Simulation summary

We ran SOGGA on Ru5Ge (P2/m) (+1% uniaxial strain along [010]) and found that its electronic density of states near the Fermi level (within about 0.2 eV) is 1.050 states/eV per atom, its strain energy is 1.044 meV/atom and its applied uniaxial stress (σ > 0 for tension) is 2.567 GPa. When CaAgP (P63/mmc) is calculated with r2SCAN, the V/N is 20.8 A^3/atom. Measurements on CaAgP (P-62m) find a volume of 19.93 Å³/atom (diffraction).